Simulation summary

compound	space group	system	theory	remark	result	lab value
CrAu5	Cmmm	-	LDA	-	magnetization M 0.00 μ_B/atom	-
HfAgPtZn	I-4m2	-	HSE06	-	volume per atom 16.9 Å³ per atom	-
MgZr3	I4/mmm	biaxial ε_∥ = -1.5%, (001) plane	LDA	-	average band velocity magnitude at E_F 2.679 10⁵ m/s	-
LaTiAlGe2	I-4m2	-	PET-OMat-S (machine-learned potential)	-	compression modulus 83 GPa	-
CuAl3P2Se2	P-4m2	-	PBEsol	doubtful	direction-averaged optical dielectric constant 8.285; directionally averaged long-wavelength refractive index 2.878	-
ordered Ba0.5Sr1.5AuO2I	Cm	-	PBEsol	-	ε_s 8.9	-
ordered Ti3ZnAl0.5In1.5	I4mm	-	SevenNet-l3i5 (machine-learned potential)	-	volume per atom 17.5 Å³ per atom	-
ordered Sr0.75Ca0.25Br2	I4/mmm	[001] axis strained uniaxially by +3%	PBEsol	-	volume per atom 32.2 Å³ per atom	-
L12 Pt3Sn	Pm-3m	biaxial ε_∥ = -2%, (001) plane	r²SCAN	-	softest optical mode frequency at q = 0 (negative if unstable) 82.73 1/cm	-
ordered PtAl0.25Ga0.75Ge	P-43m	-	PBEsol	-	DOS within ~0.4 eV of E_F 0.312 states/eV per atom; energy of mixing ΔE_mix (reference states: PtAlGe and PtGaGe, both in space group F-43m) 0.179 meV atom⁻¹	-
Sn6SSeTe4	P3m1	constrained to the Ge6SSeTe4 lattice	LDA	-	calculated electronic band gap 0.00 eV	-
Pd4AuSn	C2/m	[001] axis strained uniaxially by +0.75%	SevenNet-0 (machine-learned potential)	without LO-TO splitting	maximum zone-center phonon frequency (no LO-TO splitting) 156 1/cm	-
Au3Hg2In3Te8	P-4	-	SevenNet-l3i5 (machine-learned potential)	-	modulus of rigidity (Hill average) 11.18 GPa; modulus of elasticity (Hill average) 30.59 GPa; elastic stiffness constant C11 47.01 GPa; elastic stiffness constant C12 33.95 GPa; elastic stiffness constant C13 34.64 GPa; elastic stiffness constant C33 48.99 GPa	-
CsK2CeCl6	R3	-	r²SCAN	-	compression modulus 14 GPa	-
ZrTiMoPd	F-43m	constrained to the ZrTiMoCu lattice	MS-PBEl	-	DOS within ~0.2 eV of E_F 0.435 states/eV per atom; average band velocity magnitude at E_F 3.843 10⁵ m/s	-
OsSbS	P21/c	-	HSE06	-	calculated electronic band gap 1.92 eV	band gap = 1.2 eV (powder, 300 K, handbook value)